hafnium titanium molybdenum nitride (HfTi₂MoN₄) [P3m1] by r²SCAN (remark: doubtful) -> phonon-limited in-plane resistivity ρab at 300 K 106.7 uOhm cm, ρc (phonon-limited, 300 K) 103.9 uOhm cm, electron-phonon interaction constant lambda 1.112, electron mean free path at 300 K 1.355 nm
intermetallic Zr₃PtGa₅ [P6̄2m] by r²SCAN -> phonon-limited in-plane resistivity ρab at 300 K 144.5 uOhm cm, ρc (phonon-limited, 300 K) 102.1 uOhm cm, electron-phonon interaction constant lambda 0.913, electron mean free path at 300 K 2.017 nm
TaGa2Al [I-4m2] by r²SCAN (remark: doubtful) -> phonon-limited in-plane resistivity ρab at 300 K 23.65 uOhm cm, ρc (phonon-limited, 300 K) 35.92 uOhm cm, electron-phonon interaction constant lambda 0.118, electron mean free path at 300 K 27.27 nm
W3VC4 [P-6m2] by r²SCAN -> phonon-limited in-plane resistivity ρab at 300 K 31.69 uOhm cm, ρc (phonon-limited, 300 K) 148.2 uOhm cm, electron-phonon interaction constant lambda 0.469, electron mean free path at 300 K 6.551 nm
intermetallic MgTiCuPt [I4̄m2], in the MgTiIrPt lattice by GGA-PBEsol -> phonon-limited in-plane resistivity ρab at 300 K 33.45 uOhm cm, ρc (phonon-limited, 300 K) 47.69 uOhm cm, electron-phonon interaction constant lambda 0.392, electron mean free path at 300 K 3.815 nm
Ti2C [P-3m1] by GGA-PBEsol -> phonon-limited in-plane resistivity ρab at 300 K 17.84 uOhm cm, ρc (phonon-limited, 300 K) 38.55 uOhm cm, electron-phonon interaction constant lambda 0.245, electron mean free path at 300 K 7.213 nm
V2CGe [P63/mmc], at 6 GPa by r²SCAN -> phonon-limited in-plane resistivity ρab at 300 K 25.30 uOhm cm, ρc (phonon-limited, 300 K) 24.81 uOhm cm, electron-phonon interaction constant lambda 0.436, electron mean free path at 300 K 5.217 nm; vs expt.: V2CGe (P63/mmc) at ambient pressure: resistivity 36 μΩ cm (300 K), resistivity 21 μΩ cm (295 K)
intermetallic V₅RuGa₂ [P4̄m2] by r²SCAN (remark: doubtful) -> phonon-limited in-plane resistivity ρab at 300 K 124.2 uOhm cm, ρc (phonon-limited, 300 K) 265.9 uOhm cm, electron-phonon interaction constant lambda 0.971, electron mean free path at 300 K 1.012 nm